Q: What does r2SCAN give for the (110) surface of tetragonal CaLa₂Zn [P4mm, No. 99] (film thickness 5.2 Å)?
A: The ⟨dNN⟩ is 3.078 Å, the slab thickness d between the centres of the outermost atoms is 2.916 Å and the shortest interatomic distance is 3.024 Å.

Task: estimate the HSE06 result for a neutral S vacancy (site 3 of 5) in Pb7S5SeTe [Imm2] (28-atom cell).
Answer: theoretical widest DOS gap near the Fermi level EF 0.663 eV and theoretical E_LUMO − E_HOMO 0.663 eV

Q: What does SOGGA give for orthorhombic Co₂Fe₃Mn [Cmmm, No. 65]?
A: The density of states within about 0.2 eV of the Fermi energy is 0.818 states/eV per atom, the spin polarisation of the electronic states near the Fermi level is 30.58 % and the maximum site-projected spin moment is 2.687 μ_B.

Q: What does PBEsol give for Li3LaAg4 [C2/m]?
A: The atomic volume is 19.0 Å^3/atom.

Q: What does r2SCAN+rVV10 give for hexagonal Sb₃Y₅ [P6₃/mcm, No. 193]?
A: The density of states within about 0.4 eV of the Fermi energy is 0.711 states/eV per atom.

Task: estimate the r2SCAN+D3(BJ) result for the (110) surface of Nowotny–Juza AsLiZn (film thickness 8.3 Å).
Answer: theoretical direct band gap 1.403 eV
As measured, bulk AsLiZn (F-43m) has a band gap of 1.51 eV (300 K, optical absorption edge).

Q: What does HSE06 give for the (100) surface of tetragonal F₃KLi₂ [I4/mmm, No. 139] (film thickness 9.4 Å)?
A: The IP is 8.51 eV.

Q: What does optB86b-vdW give for 2H-NbS2 [P63/mmc]?
A: The density of states within about 0.4 eV of the Fermi energy is 0.731 states/eV per atom.

Task: estimate the PET-MAD-S 1.6 (machine-learned potential) result for substitutional potassium on the radium site (K_Ra) in cubic HfO₃Ra [Pm3̄m, No. 221] (substitution level 1/8).
Answer: substitution energy E_sub 0.44 eV

Q: What does PBEsol give for Pd2NiTe4 [C2/m]?
A: The density of states within about 0.4 eV of the Fermi energy is 0.552 states/eV per atom.

Task: estimate the HSE06 result for the (110) surface of orthorhombic Ga₂Pd₂PtRh [Pmc2₁, No. 26] (film thickness 3.6 Å).
Answer: density of states within about 0.2 eV of the Fermi energy 0.490 states/eV per atom

Q: What does r2SCAN give for substitutional silver on the copper site (Ag_Cu) in tetragonal CuNa₅O₂S [P4/mmm, No. 123] (substitution level 1/4)?
A: The substitution energy E_sub is 0.80 eV.

Task: estimate the r2SCAN+D3(BJ) result for substitutional silicon on the tellurium site (Si_Te) in rhombohedral Sb₂Se₂Te [R3m, No. 160] (substitution level 1/7).
Answer: cell length a 4.088 Å, unit-cell parameter c 29.26 Å, mean dopant-site bond length (CN = 3) 2.658 Å and per-atom volume change ΔV/V0 -2.200 %

Task: estimate the HSE06 result for the (112̄0) surface of rhombohedral C₃PZr₄ [R3̄m, No. 166] (film thickness 5.1 Å).
Answer: theoretical electronic band gap 0.00 eV

Task: estimate the PBEsol result for monoclinic BiGa₂O₆Sb [Cm, No. 8].
Answer: formation energy per atom -1.62 eV atom⁻¹

Task: estimate the PBEsol result for substitutional iron on the cobalt site (Fe_Co) (site 1 of 5) in trigonal Co₅Ir₂Ru₃ [P3m1, No. 156] (Fe doping level: 20%).
Answer: cell length a 2.640 Å and mean dopant-site bond length (CN = 12) 2.546 Å

Task: estimate the GAM result for the (101̄0) surface of hexagonal CrRh₂ [P6₃/mmc, No. 194] (film thickness 6.9 Å) (remark: doubtful).
Answer: density of states within about 0.2 eV of the Fermi energy 1.228 states/eV per atom, spin polarisation of the electronic states near the Fermi level 5.91 % and maximum site-projected spin moment 2.948 μ_B

Task: estimate the TM result for orthorhombic YFeO3 [Pnma].
Answer: maximum site-projected spin moment 0.947 μ_B

Task: estimate the HISS result for the (110) surface of orthorhombic Co₂GeNi₂Si₃ [Fmm2, No. 42] (film thickness 11.0 Å).
Answer: net magnetic moment μ 0.27 Bohr magnetons per atom

Q: What does rev-vdW-DF2 give for tetragonal As₂CoRuSr [I4̄m2, No. 119]?
A: The density of states within about 0.4 eV of the Fermi energy is 0.473 states/eV per atom.

Q: What does r2SCAN+D3(BJ) give for a neutral palladium-on-selenium antisite (Pd_Se) (site 1 of 3) in monoclinic Nb₂PdSe₆ [C2/m, No. 12] (supercell size: 45 atoms)?
A: The average outward displacement of the defect's nearest neighbors is 0.035 Å and the largest displacement magnitude among host-lattice atoms is 0.084 Å.

Task: estimate the SOGGA result for the (110) surface of BaCaZn [P4/mmm] (8.2 Å film).
Answer: work function 2.64 eV

Q: What does HISS+SOC give for monoclinic Si₈TiV₂W [P2, No. 3]?
A: The density of states within about 0.4 eV of the Fermi energy is 0.233 states/eV per atom.

Task: estimate the HSE06 result for tetragonal Pt₂Th [I4/mmm, No. 139] (remark: doubtful: it includes the strain energy of another functional's geometry).
Answer: formation energy per atom -1.41 eV atom⁻¹

Q: What does PBEsol give for substitutional arsenic on the niobium site (As_Nb) in D022 Al₃Nb (As doping level: 11.1%)?
A: The density of states within about 0.4 eV of the Fermi energy is 0.231 states/eV per atom.

Task: estimate the PBEsol result for the (100) surface of monoclinic MoV₆ [C2/m, No. 12] (film thickness 8.9 Å).
Answer: specific surface energy 3.11 J m⁻²

Q: What does r2SCAN give for Au substituting for Ga in alpha-Ga2O3 [R-3c] (1 in 16)?
A: The substitution energy E_sub is 6.94 eV.

Task: estimate the r2SCAN result for substitutional titanium on the molybdenum site (Ti_Mo) (site 2 of 2) in orthorhombic Ir₅Mo₂Pt [Amm2, No. 38] (substitution level 1/8).
Answer: density of states within about 0.4 eV of the Fermi energy 0.654 states/eV per atom

Task: estimate the HISS result for substitutional tin on the arsenic site (Sn_As) in monoclinic As₂O₃ [C2, No. 5] (substitution level 1/12).
Answer: theoretical widest DOS gap near the Fermi level EF 3.152 eV, theoretical E_LUMO − E_HOMO 1.669 eV, total spin moment per cell 1 μ_B and maximum site-projected spin moment 0.142 μ_B
Measurements on undoped As2O3 (phase not stated) find a band gap of 4.0 eV.

Task: estimate the PBEsol result for TiGeO4 [I41/a].
Answer: G_VRH 58.91 GPa, VRH-averaged elastic modulus E 161.9 GPa, stiffness matrix element C11 465.9 GPa, stiffness matrix element C12 176.3 GPa, stiffness matrix element C13 123.0 GPa and stiffness matrix element C33 258.8 GPa

Q: What does MACE-MPA-0 (machine-learned potential) give for a neutral O vacancy in Ti5Si3O [P63/mcm] (36-atom cell, from the pure elements)?
A: The energy of formation is 4.51 eV.

Task: estimate the SG4 result for substitutional copper on the nickel site (Cu_Ni) in trigonal In₃Ni₂ [P3̄m1, No. 164] (substitution level 1/12).
Answer: density of states within about 0.4 eV of the Fermi energy 0.334 states/eV per atom